{"formula": "dipotassium hexafluorostannate (K2SnF6)", "sg": "P-3m1, no. 164", "xc": "r2SCAN", "cell volume per atom [Å³/atom]": 15}
{"formula": "Lu1 Rb1 Se2", "sg": "R-3m, no. 166", "experiment": "volume 29.06 Å³/atom (153 K, diffraction)", "xc": "r2SCAN+rVV10", "cell volume per atom [Å³/atom]": 29}
{"formula": "Er1 H3 Ni1", "sg": "Pm-3m, no. 221", "xc": "r2SCAN", "cell volume per atom [Å³/atom]": 8}
{"formula": "Al3 Sr1 Zn1", "sg": "I4mm, no. 107", "xc": "r2SCAN", "cell volume per atom [Å³/atom]": 21}
{"formula": "Ca1 Ce1 Hg2", "sg": "Fm-3m, no. 225", "xc": "r2SCAN", "cell volume per atom [Å³/atom]": 27}
{"formula": "B1 Ge1 Li1", "sg": "F-43m, no. 216", "xc": "r2SCAN", "cell volume per atom [Å³/atom]": 11}
{"formula": "Bi1 Ca2 Cl1", "sg": "R-3m, no. 166", "xc": "r2SCANh", "cell volume per atom [Å³/atom]": 31}
{"formula": "Pt2 Si2 Sm1", "sg": "P4/nmm, no. 129", "xc": "r2SCAN", "cell volume per atom [Å³/atom]": 17}
{"formula": "Au2HfAl", "sg": "Fm-3m", "xc": "r2SCAN", "cell volume per atom [Å³/atom]": 18}
{"formula": "sodium antimony hexafluoride (NaSbF6)", "sg": "Fm-3m, no. 225", "experiment": "volume 17.13 Å³/atom (diffraction)", "xc": "r2SCAN", "cell volume per atom [Å³/atom]": 18}
{"formula": "titanium nitride bromide (TiNBr)", "sg": "R-3m, no. 166", "experiment": "TiNBr (Pmmn): volume 18.26 Å³/atom (diffraction)", "xc": "r2SCAN+D4", "cell volume per atom [Å³/atom]": 16}
{"formula": "Al1 Au2 Ti1", "sg": "Fm-3m, no. 225", "xc": "r2SCAN", "cell volume per atom [Å³/atom]": 16}